Within PBEsol, Al₄Co₃Cu (space group P2/m) (remark: without LO-TO splitting) is found to have a highest Γ-point phonon frequency of 408 cm-1.

Within MACE-MPA-0 (machine-learned potential), GaTi₃Zn₂ (space group Cmmm) (remark: without LO-TO splitting) is found to have a highest Γ-point phonon frequency of 245 cm-1.

Within PBEsol, AgMgPdSr (space group R3m) (remark: without LO-TO splitting) is found to have a highest Γ-point phonon frequency of 275 cm-1.

Within PET-MAD-S 1.6 (machine-learned potential), Nb₂PdSi₂ (space group P4/mbm) (remark: without LO-TO splitting) is found to have a highest Γ-point phonon frequency of 525 cm-1.

Rb₂Se₅ (space group C2/m) was studied in WC (remark: without LO-TO splitting), where its highest Γ-point phonon frequency equals 235 cm-1.

Ag₂RuSc₃ (space group P4/mmm) was studied in PBEsol (remark: without LO-TO splitting), where its highest Γ-point phonon frequency equals 295 cm-1.

Cd₃Se₂Te₃Zn₂ (space group Imm2) was studied in PET-OMat-S (machine-learned potential) (remark: without LO-TO splitting), where its highest Γ-point phonon frequency equals 189 cm-1.

Within MACE-MPA-0 (machine-learned potential), Ag₂Br₄Pb (space group C2/m) (remark: without LO-TO splitting) is found to have a highest Γ-point phonon frequency of 152 cm-1.

AsCaLaSe (space group R3m) was studied in SevenNet-l3i5 (machine-learned potential) (remark: without LO-TO splitting), where its highest Γ-point phonon frequency equals 188 cm-1.

Ga₂In₂Se₃Te (space group Pm) was studied in rVV10 (remark: without LO-TO splitting), where its highest Γ-point phonon frequency equals 243 cm-1.

Within MEAM (force field), AlFe₂ (space group I4₁/amd) (remark: without LO-TO splitting) is found to have a highest Γ-point phonon frequency of 292 cm-1.

Sn3PtS8 (space group P2/m) was studied in SevenNet-l3i5+D3(BJ) (machine-learned potential) (remark: without LO-TO splitting), where its highest Γ-point phonon frequency equals 316 cm-1.

Ga4AlP3Sb2 (space group Cm) was studied in PBEsol (remark: without LO-TO splitting), where its highest Γ-point phonon frequency equals 419 cm-1.

Ta2InSe2S2 (space group Imm2) was studied in PBEsol (remark: without LO-TO splitting), where its highest Γ-point phonon frequency equals 355 cm-1.

Al₂BIr₆ (space group Fm3̄m) was studied in PBEsol (remark: without LO-TO splitting), where its highest Γ-point phonon frequency equals 758 cm-1.

Bi₂S₂Se (space group R3̄m) was studied in MACE-MPA-0+D3(BJ) (machine-learned potential) (remark: without LO-TO splitting), where its highest Γ-point phonon frequency equals 260 cm-1.

Within SevenNet-l3i5 (machine-learned potential), Ca₃Sr₄Zn₂ (space group C2/m) (remark: doubtful: it relaxed to a cell whose proportions differ from the given one's by over 8%; without LO-TO splitting) is found to have a highest Γ-point phonon frequency of 177 cm-1.

In₄SbSe₃ (space group I4/mmm) was studied in PET-MAD-S 1.6 (machine-learned potential) (remark: without LO-TO splitting), where its highest Γ-point phonon frequency equals 163 cm-1.

Within MACE-MPA-0 (machine-learned potential), RuV₂ (space group P3̄m1) (remark: without LO-TO splitting) is found to have a highest Γ-point phonon frequency of 260 cm-1.

Al₂Co₃Nb (space group P4/mmm) was studied in PBEsol (remark: without LO-TO splitting), where its highest Γ-point phonon frequency equals 386 cm-1.

CoNi₄Rh₄ (space group I4/mmm) was studied in PET-OMat-S (machine-learned potential) (remark: without LO-TO splitting), where its highest Γ-point phonon frequency equals 249 cm-1.

Within PBEsol, AgAl₄Cu₂ (space group R3̄m) (remark: without LO-TO splitting) is found to have a highest Γ-point phonon frequency of 320 cm-1.

Within PBEsol, As₄Ga₄SZn (space group R3m) (remark: without LO-TO splitting) is found to have a highest Γ-point phonon frequency of 337 cm-1.

Within SevenNet-0 (machine-learned potential), AlBa₂Pd₆Sb (space group R3̄m) (remark: without LO-TO splitting) is found to have a highest Γ-point phonon frequency of 435 cm-1.

Al₂AsIn₃Sb₄ (space group I4̄m2) was studied in PBEsol (remark: without LO-TO splitting), where its highest Γ-point phonon frequency equals 311 cm-1.

GdLa₂O₃ (space group P3̄m1) was studied in PBEsol (remark: without LO-TO splitting), where its highest Γ-point phonon frequency equals 364 cm-1.

BaNi₂Si (space group Pmmn) was studied in PBEsol (remark: without LO-TO splitting), where its highest Γ-point phonon frequency equals 394 cm-1.

Within PBEsol, CdHg₂Se₅Zn₂ (space group I4̄m2) (remark: without LO-TO splitting) is found to have a highest Γ-point phonon frequency of 211 cm-1.

Within MACE-MPA-0+D3(BJ) (machine-learned potential), Br₆Li₂Pt (space group P3̄1m) (remark: without LO-TO splitting) is found to have a highest Γ-point phonon frequency of 286 cm-1.

Within MACE-MPA-0 (machine-learned potential), Co₃Pt (space group I4/mmm) (remark: without LO-TO splitting) is found to have a highest Γ-point phonon frequency of 224 cm-1.

Within SevenNet-l3i5 (machine-learned potential), AlCuF₆ (space group R3̄) (remark: without LO-TO splitting) is found to have a highest Γ-point phonon frequency of 571 cm-1.

Within PBEsol, CO₃Sr (space group Ama2) (remark: without LO-TO splitting) is found to have a highest Γ-point phonon frequency of 1526 cm-1. Experiment gives CO3Sr (Pnma) a highest zone-centre phonon of 1546 cm⁻¹ (298 K, Raman spectroscopy).